Q: What does r2SCAN give for Cs5Co9CuAs10 (space group P-1, No. 2)?
A: The largest atomic moment is 1.20 μB, the magnetisation is 0.00 T and the size of the spin polarisation at Fermi level is 0.00 %.

Task: estimate the r2SCAN result for PuNbO5 (space group C2/m, No. 12).
Answer: largest atomic moment 2.61 μB, magnetisation 0.00 T and lead of parallel spins over the best other order -11.2 meV per magnetic atom

Task: estimate the r2SCAN result for SrGaO3 (space group Pm-3m, No. 221).
Answer: largest atomic moment 0.32 μB, magnetisation 0.20 T, size of the spin polarisation at Fermi level 100 % and lead of parallel spins over the best other order 8 meV per magnetic atom

Q: What does r2SCAN+rVV10 give for ZnCoS2 (space group I-42d, No. 122)?
A: The largest atomic moment is 2.24 μB, the magnetisation is 0.00 T and the lead of parallel spins over the best other order is -120 meV per magnetic atom.

Q: What does r2SCAN give for W4FeB4 (space group Amm2, No. 38)?
A: The largest atomic moment is 1.56 μB, the magnetisation is 0.00 T, the size of the spin polarisation at Fermi level is 0.00 % and the lead of parallel spins over the best other order is -8 meV per magnetic atom.

Q: What does r2SCAN give for Cu6Mn2S5 (space group Cc, No. 9)?
A: The largest atomic moment is 4.11 μB, the magnetisation is 0.00 T and the lead of parallel spins over the best other order is -143 meV per magnetic atom.

Q: What does r2SCAN+U give for Cu2O(SeO3) (space group C2/m, No. 12)?
A: The largest atomic moment is 0.69 μB, the magnetisation is 0.00 T and the lead of parallel spins over the best other order is -16 meV per magnetic atom.
In experiments on Cu2O(SeO3) (P213), the net moment is 0.143 μB/atom (at 2 K, by SQUID magnetometry, on a single crystal). In experiments on Cu2O(SeO3) (cubic chiral, P213), the ordered moment is 0.92 μB (for Cu, 20 K, neutron powder diffraction).

Task: estimate the PBEsol result for RbNiO2 (space group Cmcm, No. 63).
Answer: largest atomic moment 0.48 μB, magnetisation 0.00 T and lead of parallel spins over the best other order -1 meV per magnetic atom

Task: estimate the r2SCAN result for HfReC2 (space group P63/mmc, No. 194) (remark: the magnetic order is undecided).
Answer: largest atomic moment 0.25 μB, magnetisation 0.11 T, size of the spin polarisation at Fermi level 30 % and lead of parallel spins over the best other order 4.1 meV per magnetic atom

Q: What does r2SCAN give for barite-type BaMnO4 (remark: the magnetic order is undecided)?
A: The largest atomic moment is 0.80 μB, the size of the spin polarisation at Fermi level is 100 % and the lead of parallel spins over the best other order is 1.2 meV per magnetic atom.

Task: estimate the r2SCAN+U result for orthorhombic La3Ni2O7 (space group Cmcm, No. 63) (remark: the magnetic order is undecided).
Answer: largest atomic moment 1.43 μB, magnetisation 0.23 T, size of the spin polarisation at Fermi level 100 % and lead of parallel spins over the best other order 0.0 meV per magnetic atom
In the lab, it shows an ordered moment of 0.66 μB (powder, for Ni, 4 K, muon spin rotation).

Task: estimate the HSE06 result for monoclinic CuO.
Answer: largest atomic moment 0.70 μB, magnetisation 0.00 T and lead of parallel spins over the best other order -16 meV per magnetic atom
As measured, CuO (C2/c) has an ordered moment of 0.64 μB (for Cu).